formula & symmetry & system & method & remark & result & experimental value \\
\hline
Pt2Al & P63/mmc & - & optB88-vdW & doubtful: it includes the strain energy of another functional's geometry & heat of formation -0.80 eV atom⁻¹ & Pt2Al (Pmma): formation enthalpy = -264 kJ/mol (quoted from the de Boer 1988 and Pretorius 1991 compilations) \\
GaNbO4 & P1 & P1 order with 65% unlike pairs & DFT-r2SCAN & - & average volume per atom 12.7 Å³/atom & GaNbO4 (C2): volume = 12.59 Å³/atom (diffraction) \\
Ca3Mg6BiSb2As3 & P31m & - & DFT-PBEsol & doubtful & m$_e$* 0.33 mₑ & - \\
α-silicon nitride & P31c & +1.8% shear strain between [0001] and [11-20] & GFN1-xTB (tight binding) & doubtful & directionally averaged hole effective mass (harmonic mean) 2.480 mₑ & - \\
monoclinic Ca$_2$CrSbO$_6$ & C2/m & spins up-up-down & DFT-r2SCAN & - & calculated energy band gap 1.97 eV & - \\
triclinic Y$_2$Ag$_2$MgGa$_2$ & P1 & P1 order & DFT-PBEsol & - & heat of formation -0.40 eV atom⁻¹ & - \\
tetragonal SrAuBi & P4/nmm & - & HISS+SOC & doubtful: it includes the strain energy of another functional's geometry & energy relative to the P$\bar{6}$m2 phase 81.01 meV per atom & - \\
rhombohedral PbBi$_2$HfO$_6$ & R3 & - & HSE06+BSE & - & median optical excitation energy 5.682 eV & - \\
YLuCr2O8 & I-4m2 & spins ferromagnetic & optB86b-vdW & - & density of states within about 0.4 eV of the Fermi energy 0.416 states/eV per atom; spin polarisation near the Fermi level 93.41 %; maximum site-projected spin moment 0.913 Bohr magnetons & - \\
tetragonal Ti$_3$HfCN$_3$ & P4/mmm & +1.5% uniaxial strain along [110] & PET-OMat-S (machine-learned potential) & - & E$_{strained}$ − E$_{unstrained}$ 2.755 meV per atom; tension-positive uniaxial stress 5.663 GPa & - \\
hexagonal indium bismuthide & P$\bar{6}$m2 & +2% uniaxial strain along [0001], other dimensions held & DFT-r2SCAN & doubtful: the k-mesh, or the interpolation on it, may be too coarse & density of states within about 0.2 eV of the Fermi energy 0.513 states/eV per atom; E$_{strained}$ − E$_{unstrained}$ 2.262 meV per atom; tension-positive uniaxial stress 1.295 GPa & - \\
intermetallic RbK4CuBi2 & #166 & - & DFT-PBEsol & - & min. optical phonon freq. at Γ (imag. as negative) 28.35 cm-1 & - \\
orthorhombic Mg$_2$Cd$_3$InCu$_2$ & C222 & - & DFT-r2SCAN & - & density of states within about 0.2 eV of the Fermi energy 0.296 states/eV per atom & - \\
tetragonal Ce$_2$CoNiN & P4/mmm & - & MACE-MPA-0 (machine-learned potential) & - & average volume per atom 17.2 Å³/atom & - \\
Ta4Au & I4/m & - & DFT-PBEsol & - & average volume per atom 17.5 Å³/atom & - \\
C14H12N2Se4 & P-1 & at 2 GPa & DFT (LDA) & - & calculated E$_g$ (direct) 0.449 eV & - \\